Calculated properties

| Compound | Space group | Case | Method | Remark | Computed band gap [eV] | experiment |
|---|---|---|---|---|---|---|
| ZnInAsSe | R3m | biaxial ε∥ = +0.5%, (0001) plane | WC | doubtful: the result may owe much to the strain of another method's geometry | 0.00 | - |
| Pt-Ni-Ga compound PtNi₂Ga₃ | P4/mmm | - | DFT-PBEsol | - | 0.00 | - |
| Ge₄SnSi₂C | Pm | - | DFT-r2SCAN | - | 0.00 | - |
| cubic BaF₂ | - | biaxial ε∥ = -1.6%, (110) plane | DFT-r2SCAN | - | 7.46 | unstrained BaF2 (Fm-3m): band gap 10.5 eV |
| magnesium zinc oxide Mg₆ZnO₇ | R3̄m | under an applied pressure of 8 GPa | mBJ | - | 5.73 | - |
| α-SrSiO3 | C2/c | - | r2SCAN50 | - | 9.65 | - |
| MgSbSe2I | C2/m | -0.8% uniaxial strain along [100] | DFT-r2SCAN | - | 1.55 | - |
| CaSr3S4 | P4/mmm | - | TASK | - | 3.92 | - |
| CdGeP₂ chalcopyrite | - | ε_biax = +1% in the (001) plane, all other strains zero | DFT-PBEsol | - | 0.68 | unstrained CdGeP2 (chalcopyrite, I-42d): band gap 1.72 eV |
| magnesium beryllium zinc sulfide MgBe₂ZnS₄ | P4̄2m | biaxial ε∥ = +2%, (001) plane | B3PW91 | - | 4.63 | - |
| indium gallium aluminum arsenide In₆GaAlAs₈ | R3m | in the In₆GaAlP₈ lattice | SG4 | - | 0.17 | - |
| Ag-Co compound Ag₅Co | P4/mmm | - | DFT-PBEsol | - | 0.00 | - |
| calcium niobium oxide CaNb₂O₆ | C2/m | biaxial ε∥ = +0.5%, (001) plane | DFT-HSE06 | - | 5.34 | - |
| PbHgSeTe | Cm | - | DFT-HSE06 | - | 0.63 | - |
| Ga₂Al₂N₃P | Cmm2 | biaxial ε∥ = +0.5%, (001) plane | DFT-r2SCAN | - | 0.48 | - |
| CdZn₃Se₂STe | Cm | - | DFT (LDA) | - | 0.63 | - |